SrMg3SiN4 (I41/a), on the r2SCAN structure
functional: PBEsol-1/2
computed energy gap: 4.46 eV
expt.: band gap = 3.9 eV (approximate)

NaNO2 (Imm2), on the r2SCAN structure
functional: RPA
remark: Reuss's bound; on PBEsol's orbitals, and not r²SCAN's; only a stand-in for this quantity
bulk modulus B: 28 GPa
expt.: bulk modulus = 21.9 GPa (single crystal, X-ray diffraction in a diamond anvil cell)

Ba2BiFeS5 (Pnma)
functional: HSE06+D3
spin magnetic moment of Fe: 3.64 Bohr magnetons
expt.: ordered moment = 3.78 μB (for Fe, at a low temperature, by neutron diffraction, on a powder)

Li2SiO3 (Cmc21)
functional: RPBE
ΔHf: -2.40 eV/atom
expt.: formation enthalpy = -1649.5 kJ/mol (orthorhombic, 298.15 K)